According to PBEsol, CaPtGa (space group P63/mmc) has a density of states within about 0.2 eV of the Fermi level of 0.621 states/eV per atom, a Drude plasma energy (mean over directions) of 6.181 eV, a Drude plasma energy (in the basal plane) of 6.604 eV, a Drude plasma energy (along c) of 5.233 eV, a resistivity times mean free path, ρλ (mean over directions) of 9.589 10⁻¹⁶ Ω m² and a resistivity times mean free path, ρλ (in the basal plane) of 8.388 10⁻¹⁶ Ω m². At the r2SCAN level, MgZn2SSe2 (space group I-4m2) (+2% biaxial strain in the (100) plane) shows an energy relative to the unstrained cell of 6.382 meV/atom and a mean in-plane stress, positive in tension of 2.298 GPa. According to TASK, SnSi5 (space group I-4m2) has a mean electron mass of 0.29 electron masses. According to r2SCAN, BaIrNiCu (space group R3m) (+0.8% biaxial strain in the (0001) plane) (remark: doubtful) has a mean Fermi velocity of 2.931 10⁵ m/s. According to PBEsol, InAl3P3As (space group R3m) has an energy of formation of -0.4 eV per atom. According to LDA, B7N4P3 (space group I-4m2) has a mean electron mass of 0.36 electron masses. At the optPBE-vdW level, RbKCu2Se2 (space group P-3m1) shows an energy of formation of -0.7 eV per atom. At the r2SCAN level, GaAl3N3As (space group Pm) (+0.8% uniaxial strain along [100]) shows a volume of 13 Å³ per atom. According to r2SCAN, SrCu2GeS2Se2 (space group C2) has a mean distance from the Cu site to its 5 nearest neighbours of 2.674 Å. According to LDA, KSnAs (space group P3m1) has an energy of formation of -0.4 eV per atom. According to HSE06, PbSnTe2 (space group R3m) (+1.2% uniaxial strain along [1-100]) (remark: without LO-TO splitting) has a top optical phonon of 138 cm⁻¹. Experiment gives unstrained Pb0.5Sn0.5Te (alloy, cubic rocksalt, Fm-3m) a highest zone-centre phonon of 41.13 cm⁻¹ (300 K, inelastic neutron scattering). According to PBEsol, ScInSe3 (space group P2_1/m) has a lowest optical phonon at the zone centre (negative if imaginary) of 24.78 cm⁻¹. At the r2SCAN level, Nb6RhNi (space group Pm-3) shows a volume of 17 Å³ per atom. At the r²SCAN+rVV10 level, WRu2Ni (space group P4/mmm) (+2% uniaxial strain along [001]) shows a volume of 13 Å³ per atom. At the PET-OMat-S (machine-learned potential) level, MgLu2C2 (space group P-3m1) shows a shear modulus (Hill average) of 46.32 GPa, a Young's modulus (Hill average) of 122.1 GPa, an elastic constant C11 of 182.2 GPa, an elastic constant C12 of 87.21 GPa, an elastic constant C13 of 74.42 GPa and an elastic constant C33 of 170.6 GPa. According to r2SCAN, AgCoIn2Bi2 (space group F222) has an energy of formation of 0.2 eV per atom. At the r²SCAN+D3(BJ) level, P2SSe2 (space group C2/m) shows an energy of formation of 0.0 eV per atom. According to HSE06, InAl2PAs2 (space group I-4m2) (-1% uniaxial strain along [110]) has a calculated band gap of 2.0 eV. At the r2SCAN level, La6Te4SO (space group C2/m) (at 8 GPa) shows a volume of 27 Å³ per atom. At the r2SCAN level, Ta2TiCN2 (space group Ama2) shows a resistivity at 300 K of 99 μΩ cm. According to mBJ, Cd2Si2AsP3 (space group C2) has a mean electron mass of 0.38 electron masses. At the r2SCAN level, RbNa2AgO2 (space group Pnnm) (remark: without LO-TO splitting) shows a top optical phonon of 562 cm⁻¹. According to PBEsol, Cd5Hg2S6Se (space group Imm2) (+2% uniaxial strain along [100], other dimensions held) has an energy relative to the unstrained cell of 2.751 meV/atom and a uniaxial stress, positive in tension of 1.725 GPa. According to LDA, tantalum phosphide (space group I4_1md) (+1.6% biaxial strain in the (001) plane) has an energy relative to the unstrained cell of 10.11 meV/atom and a mean in-plane stress, positive in tension of 6.636 GPa. At the r²SCAN+rVV10 level, Sn2STe3 (space group P-3m1) (on the lattice of Mo2STe3) shows a density of states within about 0.4 eV of the Fermi level of 0.563 states/eV per atom. According to MS1, Al4N3P (space group P3m1) (on the lattice of Ga4N3P) has a density of states within about 0.2 eV of the Fermi level of 0.037 states/eV per atom. According to r2SCAN, Ba4SrO5 (space group I4/m) (+2.25% shear strain between [110] and [001]) has a static permittivity of 52. According to HSE06, LaSnC (space group P4/nmm) has a volume of 24 Å³ per atom. According to PBEsol, BaAu2P4 (space group I4/mmm) has a volume of 21 Å³ per atom. In the lab, BaAu2P4 (Fddd) shows a volume of 22.54 Å³/atom (293 K, diffraction). According to PBEsol, TaAu (space group Pmmn) has a density of states within about 0.2 eV of the Fermi level of 0.477 states/eV per atom, a mean Fermi velocity of 4.296 10⁵ m/s, a shear modulus (Hill average) of 79.69 GPa, a Young's modulus (Hill average) of 213.0 GPa, a Drude plasma energy (mean over directions) of 4.195 eV and a resistivity times mean free path, ρλ (mean over directions) of 14.68 10⁻¹⁶ Ω m². At the PBEsol level, BaAuO4 (space group P-1) (on the lattice of BaCuO4) shows a lowest optical phonon at the zone centre (negative if imaginary) of 69.36 cm⁻¹. At the r2SCAN level, NiAs-type scandium monotelluride (-1% biaxial strain in the (11-20) plane) shows a strain normal to the (11-20) plane of 1.041 %.